When Al₆Zn₂Fe₄Gd in #71 is calculated with r2SCAN meta-GGA, the largest atomic moment is 7.14 μB, the magnetisation is 0.07 T, the size of the spin polarisation at Fermi level is 32 % and the lead of parallel spins over the best other order is -6.2 meV per magnetic atom.
We ran DFT (PBE) on Pr2Co3Si5 in Ibam and found that its bulk modulus is 133 GPa.
When V₅Li₂F₁₂ in #149 is calculated with DFT (PBE), the density is 3.66 g/cm³ and the energy above competing phases is 142 meV/atom.
When LISe in #112 is calculated with r2SCAN meta-GGA, the volume is 26.2 Å³ per atom.
When Fe₂Ce₅B₆ in #166 is calculated with DFT (PBE), the bulk modulus is 117 GPa.
We ran HSE06 hybrid DFT on HfNaCsF₆ in #216 and found that its net moment is 0.00 μB per atom.
We ran G₀W₀@r²SCAN on NbLa₂LiO₆ in #148 and found that its calculated excess of the least direct gap over the band gap by G0W0, before the exciton is 0.09 eV.
When VLiO₂ in #141 is calculated with r²SCAN+U, the volume is 8.9 Å³ per atom.
When CrMoO4 in C2/m is calculated with DFT (PBE), the calculated band gap is 0.40 eV.
We ran r2SCAN meta-GGA on Sr2ZrSnO6 in P21/c and found that its electronic permittivity by r2SCAN is 4.01.
When Sn₂MnO₆ in #136 is calculated with a Pourbaix diagram (r²SCAN+U, with tabulated energies of ions and oxides), the largest share of its atoms other than O and H that dissolve or leave as gas at pH 0 from 1.23 to 1.8 V is 33 %, the volume of the solids with oxygen that it turns into where it is least stable at pH 0 from 1.23 to 1.8 V, over its own is 0.7 and the largest driving force to decompose in water at pH 0 from 1.23 to 1.8 V is 0.11 eV per atom.
We ran DFT (PBEsol) on Y₂LuO₄Br in #63 and found that its calculated least direct gap is 4.34 eV.